DFT results

IrPtGeSi (P21/m), -4.5% uniaxial strain along [010], other dimensions held | DFT (PBEsol) | density of states N(E) averaged over approximately EF ± 0.2 eV: 0.183 states/eV per atom | strain energy Es: 29.30 meV atom⁻¹ | longitudinal stress in uniaxial tension (+) or compression (−): -13.90 GPa
zirconium selenide ZrSe3 (No. 11), +0.75% strain applied along the [100] axis | rev-vdW-DF2 | atomic volume: 24.0 Å^3/atom [experimental value: unstrained ZrSe3 (P21/m): volume 23.89 Å³/atom (diffraction)]
TaNbO5 (Pmm2), +2% biaxial strain in the (100) plane | DFT (PBE) | atomic volume: 14.6 Å^3/atom
VAg3 intermetallic (No. 221) | DFT-LDA | density of states N(E) averaged over approximately EF ± 0.2 eV: 0.772 states/eV per atom | average electron speed at the Fermi level: 3.255 10⁵ m/s | spin polarization near EF: 32.66 % | largest atomic spin magnetic moment: 2.623 μ_B
cadmium tin oxide CdSn5O6, nanosheet, fixed MgSn5O6 cell | PBE0@PBE | calculated lowest direct band-gap energy E_dir: 3.153 eV
yttrium indium nitride YIn4N5 (No. 71) | MACE-MPA-0+D3(BJ) (machine-learned potential) | lowest optical-branch frequency at the BZ center (negative for an imaginary mode): 91.25 1/cm
In8Te2Se3S3 (No. 6), +1% isotropic strain within the (001) plane | PBE+D3(BJ) | atomic volume: 29.9 Å^3/atom
Cr3Fe3Sn2 intermetallic (No. 187), -2% strain applied along the [0001] axis | PET-OMat-S (machine-learned potential) | atomic volume: 13.9 Å^3/atom
GeSi2O6 (No. 21), +1% strain applied along the [001] axis | DFT (r2SCAN) | calculated lowest direct band-gap energy E_dir: 4.969 eV
tetragonal BaTiO3 (P4mm) | DFT (PBEsol) | ρ: 6.099 g cm⁻³ | average nearest-neighbor distance: 2.083 angstrom | lattice parameter a: 3.957 angstrom | length of lattice vector c: 4.054 angstrom | average distance from the Ba site to its 8 nearest neighbors: 2.790 angstrom [experimental value: density 6.017 g/cm³, a = 3.994 Å (tetragonal perovskite, 300 K, powder XRD)]
NiCO3 (No. 167), +1% isotropic strain within the (0001) plane | DFT (PBE) | calculated lowest direct band-gap energy E_dir: 1.672 eV
mercury oxide Hg2O (No. 224) | DFT (r2SCAN) (remark: doubtful) | density of states N(E) averaged over approximately EF ± 0.2 eV: 0.260 states/eV per atom
rutile TiO2 | PBE+U | atomic volume: 10.7 Å^3/atom [experimental value: volume 10.41 Å³/atom (diffraction)]
magnesium telluride MgTe (No. 225) | DFT-LDA | compression modulus: 50 GPa
chromium molybdenum nitride CrMoN2 (No. 166) | DFT (PBEsol) (remark: not the ground state) | net magnetization: 0.66 μB per atom
hafnium vanadium aluminum silicide Hf3VAlSi3 (No. 6), +2.4% strain applied along the [010] axis | DFT (PBEsol) | lattice parameter a: 5.184 angstrom | unit-cell parameter b: 3.810 angstrom | length of lattice vector c: 6.639 angstrom | ρ: 8.838 g cm⁻³ | average nearest-neighbor distance: 2.556 angstrom | d_min(V–first shell): 2.563 angstrom
ordered Cd0.5Hg0.5Te (No. 156) | DFT (PBE) | atomic volume: 36.7 Å^3/atom
AlBN2 (No. 187) | GW (G0W0@PBEsol) | calculated lowest direct band-gap energy E_dir: 4.002 eV
Sr2Pt5Cd5 intermetallic (No. 187) | PET-OMat-S (machine-learned potential) | atomic volume: 21.8 Å^3/atom
Pt3Se4Te2 (P-3m1), +0.75% biaxial strain in the (0001) plane | PBE+D3(BJ) | atomic volume: 21.3 Å^3/atom
Ni2Al5 (R-3m), +0.8% biaxial strain in the (0001) plane | DFT (PBEsol) | atomic volume: 14.1 Å^3/atom
titanium tantalum silicide TiTaSi2 (No. 25) | DFT (PBE) (remark: doubtful: it includes the strain energy of another functional's geometry) | E_form: -0.38 eV/atom
Nb3VCN3 (Pmm2) | DFT (r2SCAN) | atomic volume: 10.4 Å^3/atom
BaSiN2 (R3m), on the lattice of PbSiN2 | PET-MAD-S 1.6+D3(BJ) (machine-learned potential) (remark: without LO-TO splitting) | maximum zone-center phonon frequency (no LO-TO splitting): 1040 1/cm